First-principles data

[r2SCAN+rVV10] Ba2YSb3Te8 [P21/m]: volume = 35.5 Å³ per atom
[DFT (r2SCAN)] thiospinel MnSc2S4, (100) facet (remark: may be polar): surface energy = 0.85 J/m²
[DFT (r2SCAN)] Sr7LaTa6V2O24 [R3, rhombohedral]: energy of formation = -3.20 eV per atom
[hybrid DFT (HSE06)] ZnS (zinc sulfide) [Pnma, orthorhombic]: theoretical band gap = 3.49 eV [lab value: ZnS (sphalerite, F-43m): band gap = 3.54 eV (298 K)]
[DFT (r2SCAN)] Ca3YO4 [Cmmm, orthorhombic], (021) facet: work function = 3.14 eV
[hybrid DFT (HSE06)] CsZnSb [I4/mmm, tetragonal]: theoretical band gap = 1.12 eV
[r2SCAN+rVV10] monoclinic MnSb2S4: volume = 23.5 Å³ per atom [lab value: MnSb2S4 (Pnma): volume = 22.45 Å³/atom (diffraction)]
[DFT (r2SCAN)] rhombohedral BaTiO3 [R3m]: electronic permittivity = 5.23, lowest optical vibration at Γ = 170 cm⁻¹, highest vibration at Γ, with the longitudinal shift = 710 cm⁻¹ [lab value: BaTiO3 (P4mm): electronic permittivity = 5.76 (approximate, square of visible refractive index 2.4)]
[DFT (r2SCAN)] CuAlGeSiAs4 [I-4, tetragonal]: net moment = 0.00 μB per atom
[hybrid DFT (HSE06)] CuHg2AlTe4 [Pmn21, orthorhombic]: theoretical least direct gap = 1.01 eV
[hybrid DFT (HSE06)] chalcopyrite ZnGeSb2: theoretical band gap = 0.49 eV
[r2SCAN+rVV10] VRhGe [F-43m, cubic], (331) facet (remark: may be polar): surface energy = 2.20 J/m²
[DFT (r2SCAN)] Ca7MgPd [F-43m, cubic] (remark: the magnetic order is undecided): largest atomic moment = 0.08 μB, magnetisation = 0.01 T, size of the spin polarisation at Fermi level = 6 %
[hybrid DFT (HSE06)] ScSbTe3 [R3m, rhombohedral]: theoretical least direct gap = 1.13 eV
[r2SCAN+U] V2P2O7 [C2/c, monoclinic]: highest zone-centre line's slope with pressure = 4.06 cm⁻¹ per GPa, highest zone-centre line's Grüneisen parameter = 0.42, highest Raman-active line's slope with pressure = 4.06 cm⁻¹ per GPa, bulk modulus under hydrostatic pressure = 120 GPa, highest vibration at Γ, without the longitudinal shift = 1152 cm⁻¹
[r2SCAN+rVV10] 2H-tin disulfide [P-3m1, trigonal], (0001) facet: ionization potential = 7.08 eV [lab value: SnS2 (P-3m1): ionisation energy = 6.54 eV]
[DFT (r2SCAN)] Fe2Al2SiTe2 [P21/m, monoclinic]: net moment = 0.00 μB per atom
[DFT (r2SCAN)] Pb3ZnO4 [P-43n, cubic]: net moment = 0.00 μB per atom
[r2SCAN+rVV10, with independent particles] Ta2Nb2C3S2 [P-3m1, trigonal], gap: HSE06, wavelength: 248, period: 100, width: 30, height: 150: film's refractive index n at 248 nm = 2.80, film's extinction coefficient k at 248 nm = 1.92
[r2SCAN+rVV10] YZr3S6 [C2/m, monoclinic]: net moment = 0.00 μB per atom
[phonons alone in r2SCAN, at 300 K] CoNiBe2 [P4/mmm, tetragonal]: mean free path of electrons at 300 K in r2SCAN, with any correction for spin-orbit coupling = 19.6 nm, phonon-limited resistivity at 300 K = 4.95 μΩ cm
[a learned potential, harmonic, on a structure that the potential relaxed and DFT didn't] GaVO4 (gallium vanadate) [Pc, monoclinic]: lowest optical phonon at Γ (negative if imaginary) by a learned potential = 62 cm⁻¹, highest phonon at Γ without the LO shift by a learned potential = 1012 cm⁻¹, lowest phonon among the waves that double the cell (negative if imaginary) by a learned potential = 11 cm⁻¹, most imaginary phonon (negative, or 0 if there is none) by a learned potential = 0 cm⁻¹, top of the phonon spectrum by a learned potential = 1030 cm⁻¹, mean phonon frequency by a learned potential = 412 cm⁻¹
[DFT (r2SCAN)] GaAsO4 (gallium arsenate) [Cmmm, orthorhombic], temperature: 300, grain: 20: lattice thermal conductivity in its best direction at 300 K by the Boltzmann equation in r2SCAN = 41.18 W/(m K), mean lattice thermal conductivity with one isotope of each element at 300 K by the Boltzmann equation in r2SCAN = 31.21 W/(m K), share of the heat-carrying phonons' scattering that is by four-phonon collisions at 300 K by the Boltzmann equation in r2SCAN = 8.2 %, free path beyond which half of the heat is carried at 300 K by the Boltzmann equation in r2SCAN = 49.9 nm, lattice thermal conductivity along a at 300 K by the Boltzmann equation in r2SCAN = 38.36 W/(m K), lattice thermal conductivity along b at 300 K by the Boltzmann equation in r2SCAN = 13.15 W/(m K)
[DFT (r2SCAN)] HfZrO4 [Cmmm], temperature: 300, grain: 20: lattice thermal conductivity in its best direction at 300 K by the Boltzmann equation in r2SCAN = 27.52 W/(m K), mean lattice thermal conductivity with one isotope of each element at 300 K by the Boltzmann equation in r2SCAN = 19.81 W/(m K), share of the heat-carrying phonons' scattering that is by four-phonon collisions at 300 K by the Boltzmann equation in r2SCAN = 5.8 %, free path beyond which half of the heat is carried at 300 K by the Boltzmann equation in r2SCAN = 33.7 nm, lattice thermal conductivity along a at 300 K by the Boltzmann equation in r2SCAN = 16.58 W/(m K), lattice thermal conductivity along b at 300 K by the Boltzmann equation in r2SCAN = 14.77 W/(m K)
[DFT (r2SCAN)] ZnGaAlHfN4 [I-4, tetragonal], temperature: 300: lattice thermal conductivity along c at 300 K by the Boltzmann equation in r2SCAN = 29.05 W/(m K)
[r2SCAN+rVV10] KAlSb4 [Pnma, orthorhombic], (101) facet (remark: perhaps lowered by a distortion): surface energy = 0.56 J/m²
[Slack's formula on r2SCAN's elastic constants] Cd2PI [I-42d, tetragonal]: lattice thermal conductivity at 300 K by Slack's formula = 0.7 W/(m K)
[DFT (PBEsol)] ZrSnO4 [Cmmm, orthorhombic]: net moment = 0.00 μB per atom
[r2SCAN+rVV10] ordered MoSe1.5S0.5 [P-6m2, hexagonal], (10-12) facet (remark: may be polar): surface energy = 1.30 J/m²
[Ziman's formula (on r2SCAN's electron-phonon coupling, with PBEsol's spin-orbit correction)] Ta2Nb4GaAl3 [Amm2], spin-orbit: if heavy: rise of the phonon-limited resistivity with temperature at 300 K in r2SCAN, with any correction for spin-orbit coupling = 0.376 % per K
[DFT (r2SCAN)] Ca2Al3Hf18N23 [R3m], wavelength: 800, thickness: 10: least plasma energy over polarisations = 0.04 eV, ratio of the second-greatest to the greatest of the three principal plasma energies = 1, width of the clear window above the lowest plasmon = 0.25 eV, reflectance at 800 nm = 96 %, plasmonic quality −ε1/ε2 at 800 nm = 10.72, lightness L* = 96
[DFT (r2SCAN)] Mg2CuAgSb2 [I-4c2]: bulk modulus = 67 GPa